{"compound": "IGZO (InGaZnO4)", "space_group": "#160", "system": "(0001) biaxial strain, ε = +2.4%", "method": "HSE06 hybrid DFT", "calculated band-gap energy [eV]": 2.89, "experiment": "unstrained InGaZnO4 (R-3m): band gap = 3.27 eV (powder, optical gap)"}
{"compound": "Cu2ClF", "space_group": "P4/mmm", "method": "DFT-LDA", "calculated band-gap energy [eV]": 0.00}